Simulation summary

Q: What does DFT-PBEsol give for Li4AsH (I41/a) (-0.75% uniaxial strain along [001])?
A: The mean atomic volume is 14.8 A^3/atom.

Q: What does DFT-PBEsol give for KBSi2O6 (P212121) (+1.5% uniaxial strain along [001])?
A: The mean atomic volume is 12.4 A^3/atom.
As measured, unstrained KBSi2O6 (P212121) has a volume of 12.23 Å³/atom (diffraction).